Calculations on Fe5Be2P (Ima2) with DFT (r2SCAN) yield a highest magnetic moment on any atom of 2.60 μB, a net magnetization of 1.63 T, an absolute value of the spin polarization at E_F of 34 % and an energetic preference for ferromagnetism over the lowest-lying alternative ordering of 82 meV per magnetic atom.
With DFT-PBE, we obtain for AgBi2F12 (P-1) an average volume per atom of 18.0 A^3/atom. As measured, it has a volume of 15.20 Å³/atom (diffraction).
Calculations on AgAuSe (Pnma) with r2SCAN+rVV10 yield an average volume per atom of 21.8 A^3/atom.
Calculations on MnFeF8 (Imm2) (element: Li) with r2SCAN+U yield a mean binding energy of lithium in the interstices of 6.72 eV per atom, an average open-circuit voltage (OCV) for Li insertion of 6.72 V, a volume expansion upon Li insertion of 7.8 %, a moles of Li atoms taken up per mole of host formula units of 1 and a ΔE vs. competing phases (Li-filled host) of 50 meV/atom.
Calculations on gamma-nickel orthosilicate with r2SCAN+U yield a density of 5.32 g/cm3 and a decomposition energy (negative if stable) of -7 meV/atom. As measured, it has a density of 5.35 g/cm³ (spinel, 298 K, X-ray).
Calculations on TlLaSe2 (P6_3/mmc) (element: Tl) with r2SCAN, harmonic yield an RMS displacement of Tl along one axis at 298 K (r2SCAN) of 0.167 Å.
With DFT (r2SCAN), we obtain for La2EuMg3 (P-3m1) a density of 4.36 g/cm3, a decomposition energy (negative if stable) of 15 meV/atom, an E_coh of 2.63 eV per atom and a Fermi-level density of states of 1.10 per eV per atom.
With DFT (r2SCAN), we obtain for CoMnO3(OH) (Pm) an average volume per atom of 7.9 A^3/atom.
With r2SCAN+rVV10, we obtain for NaRuIrO6 (P312) a highest magnetic moment on any atom of 1.17 μB, a net magnetization of 0.00 T and an energetic preference for ferromagnetism over the lowest-lying alternative ordering of -123 meV per magnetic atom.
Calculations on LiFeSiO4 (Pc) (element: Li) with r2SCAN+U yield a computed E_g of the Li-free host of 0.00 eV.
With r2SCAN+rVV10, we obtain for MgZr2N2Cl4 (P-3m1) an average volume per atom of 18.9 A^3/atom.
Calculations on Ag3O (P-31m) with optB86b-vdW yield an average volume per atom of 15.2 A^3/atom. When Ag3O (P-31m) is measured, the volume is 15.16 Å³/atom (diffraction).
With DFT (r2SCAN), we obtain for Hf3Al3C5 (P63/mmc) a formation energy of -0.71 eV per atom.
With DFT-PBE, we obtain for CsFeSbI7 (R3m) a formation energy of -0.55 eV per atom.
Calculations on Cs3Co2Fe3O10 (C2) (transition: Néel) with r2SCAN+U linear response yield a T_N^MFA (linear response) of 1945 K, a linear-response Curie–Weiss temperature Θ_CW of -1841 K, a magnon bandwidth from linear-response theory of 248 meV and a spin-wave velocity (linear response) of 71.0 km/s.
With DFT-PBE, we obtain for Na3MnO4 (Pmn2_1) a density of 2.57 g/cm3, a decomposition energy (negative if stable) of -98 meV/atom and an E_coh of 4.16 eV per atom.
Calculations on Ga3AsSe3 (Cm) with r2SCAN+rVV10 yield a computed smallest direct gap of 0.85 eV. Measurements on Ga2.25As0.75Se2.25 (alloy, sphalerite, F-43m) find a band gap of 1.7 eV (conductivity and Hall vs temperature).
Calculations on LaPtBe4 (P-6m2) with DFT (r2SCAN) yield a formation energy of -0.23 eV per atom.
Calculations on ScTaPd2Sn2 (I-42d) with DFT (r2SCAN) yield a magnetic moment per atom of 0.00 μB/atom.
Calculations on manganese carbonate (P2/c) with r2SCAN+U yield a computed smallest direct gap of 4.29 eV.
Calculations on β-potassium borohydride with DFT-PBE yield a formation energy of -0.40 eV per atom. Measurements on KBH4 (Fm-3m) find a formation enthalpy of -227.4 kJ/mol (298 K).
Calculations on monoclinic FeNbO4 (P2/c) with DFT (r2SCAN) yield a density of 5.21 g/cm3, a decomposition energy (negative if stable) of 48 meV/atom and an E_coh of 6.09 eV per atom.
With r2SCAN+rVV10, we obtain for SnGeI4F4 (Cmmm) a density of 4.79 g/cm3, a decomposition energy (negative if stable) of 116 meV/atom and an E_coh of 3.09 eV per atom.
With a study of an altermagnet's splitting in HSE06 (with r2SCAN+U's k-mesh correction), we obtain for ThVO3 (Pnma) (remark: from a coarse k-mesh) a HSE06-calculated average altermagnetic (AM) splitting of opposite-spin bands of 0.009 eV.